rev-vdW-DF2 run on CHCHCHC on Ru(0001) with 11.8 preadsorbed O atoms per nm², 1.02 nm² cell finished: Bader net charge Q_ads = -0.44 e, work function shift upon adsorption = -0.85 eV, highest harmonic vibrational frequency of the adsorbate = 3094 cm^-1
DFT-r2SCAN run on In-Zn-O in the amorphous phase (In:Zn at. ratio 1:1), Zn atom (bonded to 4 O; 2.53 Å from the defect) at interstitial H (charge -1; as a hydroxyl; nearest metals Zn at 2.5 Å, Zn at 2.6 Å, Zn at 2.7 Å, In at 2.8 Å and Zn at 3.0 Å) (remark: not checked against measurements; a learned potential made the glass; it may ionize in a larger cell; metals trap two of the electrons, and in HSE06 such forms are almost never as stable as charge +1; includes a lasting rearrangement of the glass; without the cell's charged background, about 0.2 eV higher per unit of positive charge; with the core hole its sign may differ) finished: initial-state Zn 1s core-level binding energy shift relative to the Zn average in the defect-free film = -0.18 eV, Zn 1s binding energy shift in the initial-state approximation, relative to the same atom without the defect = -0.14 eV
scalar-relativistic r²SCAN run on isolated neutral H–B atom pair, lowest electronic state found, the interaction energy over the bare nuclei's repulsion (remark: not checked against measurements) finished: screening function at r = 0.25 Å = 0.391, screening function at r = 0.3 Å = 0.336, screening function at r = 0.35 Å = 0.285, screening function at r = 0.4 Å = 0.239, screening function at r = 0.45 Å = 0.196, screening function at r = 0.5 Å = 0.158
optB88-vdW//rev-vdW-DF2 run on NiO [R-3m] (remark: open d shells are described poorly without a U; on a k-mesh that can miss the band edges) finished: calculated bandgap energy = 0.97 eV [experiment: band gap 4.0 eV (powder, O K-edge x-ray emission and absorption)]
PBEsol ΔSCF on r²SCAN geometries run on monoclinic ZrO2, S_O center, charge +2, on the O site with 3 Zr at 2.05 to 2.16 Å, atom: O with 1 S at 1.70 Å and 3 Zr at 2.18 to 2.28 Å, 1.7 Å from the defect (remark: such values missed their lab check) finished: O 1s binding energy shift with respect to the corresponding site in the pristine bulk = 2.38 eV, O 1s binding energy minus its site-averaged value in the defect-free lattice = 2.15 eV
RPBE//rev-vdW-DF2 run on W(110) surface reaction step AlH3Br(s) + WBr4(s) → WHBr4(s) + AlH2Br(s), with (s) denoting an adsorbed surface species (remark: the path may rise further; only an estimate, as no saddle converged; a reactant or product has no intact minimum) finished: activation barrier from reactants adsorbed at infinite separation = 0.61 eV
DFT-HSE06 run on Al replacing Hf in the TaC(001)/m-HfO2(001)/TaC(001) MIM stack, 8.7 Å from the electrode's outer plane at interface 1, in the monoclinic HfO2, at a site bonded to 7 O, 7.5×10¹³ per cm² (remark: one site in one model) finished: defect charge state q at the Fermi level of the electrode = -1 e, number of electrons transferred from the defect to the electrode (Bader) = -0.38, shortest interatomic distance from the Al atom to a bonded neighbor, O = 1.84 Å, Bader partial charge of Al = 2.59 e
r²SCAN on HSE06 geometries run on monoclinic HfO2 [P21/c], F on O's site next to N on O's site, charge -1, spin 1/2, on the O site with 4 Hf at a mean 2.20 Å and the O site with 3 Hf at a mean 2.08 Å, about C1 symmetry, nucleus: Hf with 7 O at 2.05 to 2.23 Å, 3.38 Å from the atom with the most spin (remark: hardly checked against measurements for such a metal; the orbital term is left out, and may be large; the isotropic part lacks core polarization) finished: A_iso(¹⁷⁷Hf) = 12.8 MHz, ¹⁷⁷Hf anisotropic hyperfine parameter b (A∥ = a + 2b) = -0.96 MHz
r²SCAN+rVV10 run on amorphous Si3N4 with 4.3 NH2 and 4.3 NH per nm², H2O adsorbed on a full inhibitor layer of pivalic acid (bound by tBuCOOH + NH2* → C5H9O2* + NH3; 3.4 per nm²), 1.16 nm² cell (remark: one patch of a glass that a learned potential made; the slab has a lower form) finished: adsorption-induced change in cell dipole moment, positive with the positive end outward = 0.04 e Å, ZPE correction to the adsorption energy = 0.11 eV, ΔS_ads^harm at 250 °C, 1 bar = -147 J/(mol K)
LAK on r²SCAN geometries run on amorphous InGaZnO4 (cooled at 270 K/ps), Zn atom (bonded to 4 O at 1.90 to 2.04 Å), defect-free, quenched sample 5 (remark: such values missed their lab check; a learned potential made the glass) finished: C_Q (e²qQ/h) of ⁶⁷Zn = 17.6 MHz
PBEsol + Boltzmann transport with a constant relaxation time run on Fe3C-type Pt3Si, r2SCAN structure, axes c < a < b (remark: the same calculation in r2SCAN missed its lab check on Hall coefficients for a constant mean free path; a component's sign depends on the scattering that is assumed) finished: 295 K ordinary Hall coeff. (low field, B along a, − for electrons, + for holes) = 9.40 ×10⁻¹⁰ m³/C, ordinary Hall coefficient R0 at 295 K in a weak field parallel to b (negative for electron-like carriers) = 2.58 ×10⁻¹⁰ m³/C, low-field ordinary Hall coefficient RH at 295 K for B ∥ c = 11.0 ×10⁻¹⁰ m³/C, direction-averaged initial slope dρ_H/dB of the ordinary Hall resistivity at 295 K (negative if electron-like) = 7.66 ×10⁻¹⁰ m³/C
ωB97M(2)//PBE0-D3(BJ) run on gas-phase reaction InCl2(NEt2) → InCl2(NHEt) + C2H4 (remark: not checked against measurements) finished: ΔrH(298 K) = 79.7 kJ mol⁻¹
DD-PBE0 on HSE06 geometries run on α-quartz SiO2 [P3221], N_i center, charge -2, spin 1/2, about C1 symmetry, nucleus: Si with 4 O at 1.58 to 1.63 Å, 4.13 Å from the atom with the most spin (remark: this charge is never the stable one; the isotropic part lacks core polarization) finished: ²⁹Si Fermi contact term = 1.24 MHz, ²⁹Si dipolar hyperfine coupling T (A∥ = a_iso + 2T) = -0.15 MHz
DFT-r2SCAN run on Ga-Zn-O in the amorphous phase (Ga:Zn at. ratio 1:1), O atom (bonded to 2 Ga and 1 Zn; 3.22 Å from the defect) at interstitial H (charge +1; as a hydroxyl; nearest metals Zn at 2.3 Å, Zn at 2.4 Å, Zn at 2.5 Å, Zn at 2.8 Å and Zn at 3.2 Å) (remark: not checked against measurements; a learned potential made the glass; without the cell's charged background, about 0.2 eV higher per unit of positive charge; with the core hole its sign may differ) finished: initial-state O 1s core-level binding energy shift relative to the O average in the defect-free film = 0.24 eV, O 1s binding energy shift in the initial-state approximation, relative to the same atom without the defect = 0.06 eV
LAK ΔSCF on r²SCAN geometries run on amorphous oxide with a metal composition of In:Ga:Zn = 2:1:3, O atom (neighbours Zn at 1.87 Å (which has 3 O), In at 2.17 Å (6 O), In at 2.20 Å (5 O), In at 2.25 Å (5 O); 2.56 Å from the defect) at an O vacancy (charge +2; the missing O was bonded to 2 In, 1 Ga and 1 Zn; nearest metals In at 2.4 Å, In at 2.5 Å, Zn at 2.6 Å, Ga at 2.8 Å and Zn at 2.9 Å) (remark: not checked against measurements; a learned potential made the glass; without the cell's charged background, about 0.2 eV higher per unit of positive charge) finished: O 1s core-level shift (CLS) from the mean O binding energy in the pristine film = 0.83 eV
BEEF-vdW on rescaled rev-vdW-DF2 geometries run on In in place of one Ni atom 2.1 Å below the Al/Ni-terminated NiAl(110) surface (remark: the same calculation in rev-vdW-DF2 missed its lab check on pure metals; metastable, as a structure with a displaced host atom lies over 1 eV lower) finished: E_sub (In from InH3(g) − 3/2 H2(g), Ni to FM bulk Ni) = 0.76 eV, solute segregation energy (zero at the corresponding site 4.2 Å deep, negative where this site is more stable) = -0.55 eV
ωB97M-V//ωB97X-D3(BJ) run on unimolecular gas-phase decomposition of SnF(OH)2 to SnF(OH) + OH (remark: not checked against measurements) finished: bond strength (BDE, 0 K) = 1.64 eV
DFT-r2SCAN run on InGaZnO4 (R3m) with Ce on 11.1% of the Ga sites (1.4×10²¹ cm⁻³), crystal with Ga and Zn in separate layers, periodic array of neutral dopants, at the undoped r2SCAN lattice, no spin-orbit coupling (remark: not checked against measurements; dopant states pin the Fermi level, so the carrier count is an estimate) finished: shift of the valence band maximum on doping, referenced to the host atomic cores = 0.001 eV, unfolded weight at the valence band edge Ev = 94 %, Ce contribution to the valence band maximum = 0.2 %, valence-band-edge spin splitting ΔEv (minority − majority) = 0.003 eV, ΔE_CBM (doped minus undoped, host cores aligned) = 0.109 eV, Bloch character retained by the conduction band edge = 80 %
rev-vdW-DF2//r²SCAN+rVV10 run on (111)-oriented germanium in which every top surface atom carries one H atom, etch step (*Ge)3GeH + H2O(g) + NH3(g) → (*Ge)3Ge(OH) + H2(g) + NH3(g) (H2O replacing H, with NH3 as the proton's relay), 1.25 nm² cell (remark: r2SCAN+rVV10 missed its lab check on barriers) finished: E(TS) − E(adsorbed reactants) = 1.22 eV, transition-state energy relative to the separated reactants = 0.68 eV, reverse activation barrier with respect to the adsorbed final state = 1.01 eV
r²SCAN+rVV10 on rescaled rev-vdW-DF2 geometries run on Ru in place of one Si atom in the top plane of the Si-terminated tetragonal WSi2(112) surface, Ru relaxes off the site (remark: the same calculation in rev-vdW-DF2 missed its lab check on pure metals) finished: E_sub (Ru replacing Si, solid Ru and Si as references) = 1.24 eV, solute segregation energy (zero at the corresponding site 4.4 Å deep, negative where this site is more stable) = -1.35 eV
r²SCAN+rVV10 run on p(2×2) asymmetric-dimer reconstruction of clean Si(100), surface Si atom (bonded to 3 Si, and to F of the adsorbate; 0.3 Å below the adsorbate-free surface's top heavy atom) beside reacted SiMe3F (split into C3H9Si (on Si) and F (on Si)), coverage 0.85 per nm² (remark: other products may be lower) finished: shortest Si-Si bond distance = 2.36 Å, maximum Si–Si bond length = 2.41 Å, d(Si–F_ads) = 1.62 Å
B3LYP-D4/C-PCM run on first intermediate in the aqueous cleavage of the B-O bond of B(OH)2-OSi(OH)3 (a cluster model of borosilicate glass) by acid hydrolysis with H3O⁺, 1 further explicit water, etchant at 1 mol/L, associative path; at this point: adduct finished: B–O_LG distance (LG: leaving group) = 1.432 Å
r²SCAN with semicore states run on In-Ga-O in the amorphous phase (In:Ga at. ratio 1:5), Ga atom (bonded to 5 O at 1.90 to 2.06 Å), defect-free, quenched sample 2 (remark: such values missed their lab check; a learned potential made the glass; the sign means little, as η is near 1) finished: ⁷¹Ga quadrupolar coupling constant C_Q = 17.8 MHz
DFT (LDA) run on Ca-Sn co-doped wurtzite AlN with 12.5% Ca and 12.5% Sn on the cation sites, stress-free, one quasi-random Al36Ca6Sn6N48 cell (remark: not checked against measurements) finished: unit-cell parameter a = 3.217 Å, c-axis length = 5.109 Å